Calculated properties

Within VASP (PBEsol), a solid solution of 40 mol% CuGaS2 in CuGaSe2, Zn-doped at a level of 10^20.55 cm⁻³, after growth at 950 °C with anion share 1 and Cu share 1 (remark: in holes, at the solubility limit) is found to have a log10 doping limit (cm⁻³) of 21.06.

Within r2SCAN meta-GGA, SbO5P (space group C2/c) is found to have a V/N of 12.5 Å³/atom. In the lab, it shows a volume of 12.35 Å³/atom (diffraction).

BaTeO3 (space group P21/m) was studied in vdW-DF3-opt2, where its net magnetic moment μ equals 0.00 μB per atom.

ThCoSi3 (space group I4mm) was studied in r2SCAN meta-GGA, where its V/N equals 16.3 Å³/atom.

Zn6Ba3Si4TeO20 (space group C2/m) was studied in HSE06 hybrid DFT, where its theoretical band gap equals 4.71 eV. Measurements on Zn6Ba3Si4TeO20 (monoclinic) find a band gap of 4.4 eV.

Within the study of adsorption in HSE06+D4 (starting from r2SCAN's structures), the (100) surface of ScSBr (space group F-43m) is found to have a CO adsorption energy (HSE06+D4) of -0.56 eV.

Ag4Pt17Ge3 (space group P-1) was studied in r2SCAN meta-GGA, where its density equals 17.60 g/cm³, its decomposition energy ΔEd (compound minus competing phases) equals 29 meV atom⁻¹, its atomisation energy per atom equals 5.15 eV atom⁻¹ and its density of states at the Fermi level equals 0.67 per eV per atom.

InSbO4 (space group P2/c) was studied in r2SCAN meta-GGA, where its density equals 6.89 g/cm³, its decomposition energy ΔEd (compound minus competing phases) equals 10 meV atom⁻¹ and its atomisation energy per atom equals 4.43 eV atom⁻¹. Measurements on InSbO4 (tetragonal, P42/mnm) find a density of 6.89 g/cm³ (calculated from lattice parameters).

20 µm of 4H-BP, doped to 7e15 cm⁻³ was studied in GGA-PBEsol, where its energy relative to the constituent binaries equals 2.0 meV atom⁻¹.

TmNi4Au (space group F-43m) was studied in r2SCAN meta-GGA (remark: 4f moments left out; the magnetic order is undecided), where its net magnetic moment μ equals 0.22 μB per atom.

ScCoRa3O6 (space group Cmcm) was studied in r2SCAN meta-GGA, where its V/N equals 17.2 Å³/atom.

NiNpBN (space group P4/nmm) was studied in r2SCAN meta-GGA, where its density equals 11.51 g/cm³, its decomposition energy ΔEd (compound minus competing phases) equals -48 meV atom⁻¹, its atomisation energy per atom equals 6.02 eV atom⁻¹ and its density of states at the Fermi level equals 0.54 per eV per atom.

Mg3I5Cl (space group P31m) was studied in r2SCAN+rVV10, where its theoretical band gap equals 4.27 eV.

Within VASP (PBEsol with hybrid band edges), aluminum-doped 4H-SiC with a doping concentration of 10^20.4 cm⁻³, grown at 2200 °C, an anion share of 1 and a hydrogen pressure of 10^−0.5 bar (remark: hydrogen from H2 or its compound with the anion, whichever gives it the lower chemical potential; in holes, at the solubility limit) is found to have a log10 doping limit (cm⁻³) of 18.02.

Ni12Ge3Si3C (space group Pm) (no spin) was studied in r2SCAN meta-GGA, where its theoretical band gap equals 0.00 eV.

Within VASP (PBEsol with hybrid band edges), (Zn, Te)-codoped GaSb (10^19.65 and 10^17.85 cm⁻³, respectively) grown at 525 °C with anion share 1 under a hydrogen partial pressure of 10^−1 bar and post-annealed at 400 °C is found to have a log₁₀(p/cm⁻³) of 19.64, a log10 of the compensating charge density in e/cm³ of 17.52, a log₁₀(solubility/cm⁻³) of 20.35 and a chemical potential excess over saturation of -0.234 eV.